Calculated properties

Within PW91, the (111) surface of Mg2Pb in Fm-3m (12.0 Å film) (remark: doubtful: it includes the strain energy of another functional's geometry) is found to have a surface energy per unit area of 0.39 J m-2.

SnGeO$_{4}$ (010) in P2$_{1}$/c, #14 (film thickness 7.0 Å) was studied in DFT-PBEsol, where its E$_{vac}$ − E$_{VBM}$ equals 7.91 eV.

Within MACE-MPA-0 (machine-learned potential), the Sb$_\text{Zn}$ defect in ZnCo$_{2}$S$_{4}$ in I4$_{1}$/amd, #141 (1 out of 4) is found to have an energy of substitution of 1.89 eV.

Within DFT-r2SCAN, α-copper(I) gallium oxide (11$\bar{2}$0) (film thickness 7.4 Å) is found to have a computed E$_{g}$ (direct) of 0.912 eV. As measured, bulk CuGaO2 (Pna21) has a band gap of 1.47 eV (powder, diffuse reflectance absorption edge).

The (11-20) surface of In2GaSbAs2 in P3m1 (8.6 Å film) was studied in DFT-PBEsol, where its E$_{vac}$ − E$_{VBM}$ equals 4.78 eV.

GaAlAs$_{2}$ in Cm, #8 was studied in DFT-PBEsol, where its computed largest E$_{g}$ near the Fermi energy equals 0.940 eV and its computed E$_{gap}$ (HOMO-LUMO) equals 0.940 eV.

Cu$_{2}$Al$_{3}$ (101) in I4/mmm, #139 (film thickness 5.4 Å) was studied in DFT (LDA), where its WF equals 4.49 eV.

Within DFT-r2SCAN, the neutral Vac$_\text{Si}$ defect (site 1 of 3) in Ge$_{5}$Si$_{3}$ in P3m1, #156 (calculated in a cell of 32 atoms) is found to have a computed E$_{gap}$ (HOMO-LUMO) of 0.000 eV.

Within DFT-PBE, a neutral S interstitial in Rb4VS4 in P-43m (36-atom cell) is found to have a D(E) averaged from about 0.4 eV below to about 0.4 eV above E$_{F}$ of 0.296 states/eV per atom, a spin polarization near the Fermi level of 61.66 %, a total spin moment per cell of 1.999 μB and a highest spin magnetic moment among all atomic sites of 0.834 μB.

Within PBEsol+D3(BJ), CsBaI$_{3}$ (100) in Pnma, #62 (film thickness 9.1 Å) is found to have an E$_{vac}$ − E$_{VBM}$ of 5.98 eV.

Within DFT-PBE, a free-standing 2D crystal of WMoO$_{6}$ in Pmc2$_{1}$, #26 (2-layer-thick film) is found to have a hole eff. mass (directional harmonic avg.) of 1.185 m₀.

KLaHfTiO$_{6}$ in F$\bar{4}$3m, #216 was studied in PW91, where its computed VBM–CBM gap equals 2.38 eV.

Within DFT (LDA), the (11-20) surface of RhCo in P-6m2 (8.0 Å film) is found to have a D(E) averaged from about 0.2 eV below to about 0.2 eV above E$_{F}$ of 1.760 states/eV per atom, a spin polarization near the Fermi level of -26.19 % and a highest spin magnetic moment among all atomic sites of 1.944 μB.

The neutral Ge$_\text{i}$ defect in Mg$_{2}$TiGeO$_{6}$ in R3, #146 (40-atom supercell, referenced to the pure elements) was studied in SevenNet-0 (machine-learned potential), where its formation enthalpy equals 5.95 eV.

Within DFT-PBE, WMoGe$_{2}$Si$_{2}$ in Amm2, #38 is found to have a unit-cell edge length a of 4.640 Å, a cell length b of 4.648 Å, a c of 8.075 Å, a ρ$_{calc}$ of 9.176 g/cm3, a mean distance to the closest neighbouring atom of 2.647 Å and a separation of the closest pair of atoms of 2.642 Å.

ZrS2 in P63mc was studied in DFT (LDA), where its computed E$_{g}$ (direct) equals 1.322 eV.